DFT results

crystal  symmetry  case  functional  mean atomic volume [Å3/atom]  observed
monoclinic TiBa2O4  -  -  GGA-PBEsol  17.3  volume 17.65 Å³/atom (diffraction)
Ag4Ga  I4/m  -  r²SCAN+rVV10  16.7  -
WK2Se4  Pnma  -  r²SCAN+rVV10  30.8  -
TaHfC  I-4m2  ISPIN = 1  r²SCAN  14.9  -
beta-ZnPrPO  -  -  r²SCAN  18.1  -
ScNiSn  P-62c  -  r²SCAN  17.6  ScNiSn (Pnma): volume 18.03 Å³/atom (diffraction)
MoV7Sr32N32  P1  -  r²SCAN  18.8  -
Ag2CdSnTe4  I-42m  -  HSE06+D3  32.2  -